First-principles data

Task: estimate the HSE06 result for AuNiP (P4/nmm, No. 129) (remark: doubtful: it includes the strain energy of another functional's geometry).
Answer: formation energy from the elements 0.0 eV/atom

Task: estimate the r2SCAN result for AgBGeS₄ (I4̄, No. 82).
Answer: formation energy from the elements -0.4 eV/atom

Task: estimate the PBEsol result for NbW₂Mo₃Co₇ (R3m, No. 160).
Answer: formation energy from the elements -0.1 eV/atom

Task: estimate the RPA@r2SCAN result for tungsten diselenide (WSe₂) (P2₁/m, No. 11).
Answer: formation energy from the elements -0.5 eV/atom
In experiments on WSe2 (P63/mmc), the formation enthalpy is -185.3 kJ/mol (298 K).

Task: estimate the optB86b-vdW result for Ta₂CrOs (P4/mmm, No. 123).
Answer: formation energy from the elements -0.3 eV/atom

Task: estimate the PBEsol result for Fe₅Ga (P4/mmm, No. 123).
Answer: formation energy from the elements 0.0 eV/atom

Task: estimate the r2SCAN+rVV10 result for Ta₂RhTe₆ (C2/m, No. 12).
Answer: formation energy from the elements -0.4 eV/atom

Task: estimate the r2SCAN-L result for Ti₂ZrRuN₄ (P6̄m2, No. 187).
Answer: formation energy from the elements -1.0 eV/atom

Q: What does HSE06 give for TaMoNiAl (F4̄3m, No. 216) (remark: doubtful: it includes the strain energy of another functional's geometry)?
A: The formation energy from the elements is -0.2 eV/atom.

Q: What does r2SCAN give for Ba5Zn6 (P-6m2)?
A: The formation energy from the elements is -0.2 eV/atom.

Q: What does r2SCAN give for RhAu3Cu4 (I4/mmm)?
A: The formation energy from the elements is 0.0 eV/atom.

Q: What does PET-OMAD-S (machine-learned potential) give for Zr2V2Si3 (C2/m)?
A: The formation energy from the elements is -0.6 eV/atom.

Q: What does HSE06 give for Rb2NaCoH6 (P-3m1) (remark: doubtful: it includes the strain energy of another functional's geometry)?
A: The formation energy from the elements is -0.3 eV/atom.

Q: What does r2SCAN give for Cd2SnGeP4 (Aem2) (remark: doubtful: it includes the strain energy of another functional's geometry)?
A: The formation energy from the elements is -0.1 eV/atom.

Task: estimate the SevenNet-l3i5 (machine-learned potential) result for Ba₂Cu₂BiSbF₂ (P4mm, No. 99).
Answer: formation energy from the elements -1.6 eV/atom

Q: What does HSE06 give for Sc4Ag2AuAl (R-3m)?
A: The formation energy from the elements is -0.5 eV/atom.

Q: What does PET-MAD-S 1.6+D3(BJ) (machine-learned potential) give for Ga₄PAsBiSb (Pm, No. 6)?
A: The formation energy from the elements is -0.2 eV/atom.

Task: estimate the PBEsol result for LaCoInGaBi (P1̄, No. 2) (chemically ordered, P1̄).
Answer: formation energy from the elements -0.3 eV/atom

Task: estimate the r2SCAN-L result for LuCu4Al8 (I4/mmm) (remark: doubtful: it includes the strain energy of another functional's geometry).
Answer: formation energy from the elements -0.3 eV/atom

Q: What does WC give for Pb3GeTeSSe2 (C2/m) (remark: doubtful: it includes the strain energy of another functional's geometry)?
A: The formation energy from the elements is -0.4 eV/atom.

Task: estimate the WC result for CdPb₃S₃Se (R3m, No. 160) (remark: doubtful: it includes the strain energy of another functional's geometry).
Answer: formation energy from the elements -0.6 eV/atom

Q: What does HSE06 give for Fe₂CoGe (P4/mmm, No. 123) (remark: doubtful)?
A: The formation energy from the elements is -0.2 eV/atom.

Q: What does RPA@r2SCAN give for TiPd2NiGe2 (P-4m2)?
A: The formation energy from the elements is -0.3 eV/atom.

Task: estimate the LDA result for Sr2Sc2O5 (C2/m) (remark: doubtful: it includes the strain energy of another functional's geometry).
Answer: formation energy from the elements -3.7 eV/atom